Computed values

[EAM (force field)] Fe5Co2Pd2Ni intermetallic in Amm2, #38, +2% uniaxial strain parallel to [100] (remark: doubtful: it relaxed to a cell whose proportions differ from the given one's by over 8%): volume per atom = 12.1 A^3/atom
[PBEsol] scandium aluminum nitride ScAlN2 in P4/mmm, #123, under biaxial strain of -2.4% in the (100) plane: volume per atom = 9.6 A^3/atom
[PBE+D3(BJ)] niobium tungsten molybdenum selenide NbW2MoSe8 in Pmm2, #25, -1.2% uniaxial strain parallel to [001]: volume per atom = 19.9 A^3/atom
[PET-OMat-S (machine-learned potential)] CoSn intermetallic in Pm-3m, #221: volume per atom = 15.7 A^3/atom
[MACE-MPA-0 (machine-learned potential)] rhodium antimonide Rh2Sb in Fm-3m, #225: volume per atom = 18.2 A^3/atom [lab value: Rh2Sb (Pnma): volume = 15.89 Å³/atom (diffraction)]
[PET-OMAD-S (machine-learned potential)] Hg2TeS in P4/mmm, #123: volume per atom = 23.9 A^3/atom
[rigid-ion Morse (force field)] Sn2GeSiO8 in Pm, #6, under biaxial strain of +1.5% in the (001) plane: volume per atom = 10.5 A^3/atom
[PBE] strontium hafnium titanium oxide Sr2HfTiO6 in P4/mmm, #123: volume per atom = 13.2 A^3/atom
[GFN1-xTB (tight binding)] Si2GeSn in P3m1: volume per atom = 25.2 A^3/atom
[PET-OMat-S (machine-learned potential)] scandium gallium aluminum nitride Sc2Ga2AlN5 in I4mm, #107: volume per atom = 10.3 A^3/atom
[PET-OMat-S (machine-learned potential)] Zn2SSe in P3m1: volume per atom = 21.9 A^3/atom
[PET-OMat-S (machine-learned potential)] FeMn2Sn intermetallic in Fm-3m, #225: volume per atom = 14.6 A^3/atom
[MEAM (force field)] Ni5Pd3 intermetallic in I4/mmm, #139, under biaxial strain of +0.5% in the (001) plane: volume per atom = 12.7 A^3/atom
[PBEsol] sodium lithium iron phosphide NaLiFe2P2 in P4mm, #99, under biaxial strain of +1% in the (001) plane: volume per atom = 14.9 A^3/atom
[PET-MAD-S 1.6 (machine-learned potential)] ZrTiSiGe in Pm, #6: volume per atom = 16.9 A^3/atom
[GFN1-xTB (tight binding)] tin silicide Sn2Si3 in Imm2, #44, under biaxial strain of +0.5% in the (100) plane: volume per atom = 25.9 A^3/atom
[PBE] zirconium titanium palladium silicide Zr2TiPdSi4 in Pm, #6, under biaxial strain of -3.6% in the (001) plane: volume per atom = 16.4 A^3/atom
[LDA] AlGeSiO6 in P2, #3: volume per atom = 15.8 A^3/atom
[PET-OMat-S (machine-learned potential)] ThCoSn4 intermetallic in Cmcm, #63 (remark: doubtful: it relaxed to a cell whose proportions differ from the given one's by over 8%): volume per atom = 23.5 A^3/atom
[GFN1-xTB (tight binding)] fcc ruthenium: volume per atom = 14.1 A^3/atom [lab value: Ru (P63/mmc): volume = 13.57 Å³/atom (diffraction)]
[PBEsol] L12 Fe3Ni in Pm-3m (remark: doubtful): volume per atom = 10.8 A^3/atom
[PBE+U] Sb2Co2Ga2O9 in Pbam, #55: volume per atom = 12.4 A^3/atom
[r²SCAN] HfZrO4 (HZO) in P-4m2, #115: volume per atom = 11.2 A^3/atom
[PBE] scandium indium aluminum nitride Sc2In2AlN5 in I4mm, #107, +1.6% uniaxial strain parallel to [001]: volume per atom = 11.7 A^3/atom
[optB88-vdW] face-centered cubic palladium: volume per atom = 15.2 A^3/atom [lab value: volume = 14.71 Å³/atom (diffraction)]
[PET-OMat-S (machine-learned potential)] Cd8S5Se3 in P3m1, #156: volume per atom = 27.5 A^3/atom
[PBEsol] hafnium tungsten oxide HfWO5 in I4mm, #107: volume per atom = 19.2 A^3/atom
[MACE-MPA-0 (machine-learned potential)] LaLuO3 (lanthanum lutetium oxide) in P2_1/m, #11: volume per atom = 14.6 A^3/atom
[PBEsol] lithium carbide LiC in Immm, #71, under biaxial strain of -0.75% in the (100) plane: volume per atom = 11.2 A^3/atom [lab value: unstrained LiC (Immm): volume = 11.99 Å³/atom (diffraction)]
[BLYP] iron cobalt zinc silicide FeCoZnSi in F-43m, #216, pressurized to 3 GPa: volume per atom = 12.5 A^3/atom
[MACE-MPA-0 (machine-learned potential)] L12 Ni3Mn in Pm-3m, #221, under biaxial strain of +1% in the (111) plane: volume per atom = 11.6 A^3/atom [lab value: unstrained Ni3Mn (Pm-3m): volume = 11.60 Å³/atom (diffraction)]
[PBEsol] cubic titanium trialuminide: volume per atom = 15.4 A^3/atom